DFT results

compound; symmetry; measured; method; volume [Å³ per atom]
PtFe3; P2/m; PtFe3 (Pm-3m): volume 12.97 Å³/atom (diffraction); DFT (PBE); 13.1
Ta2VSi3C6; P3m1; -; DFT (PBE); 11.9
Sn2SiC; R3m; -; MACE-MPA-0 (machine-learned potential); 21.1
MgZnO2; R-3m; -; PET-OMat-S+D3(BJ) (machine-learned potential); 9.6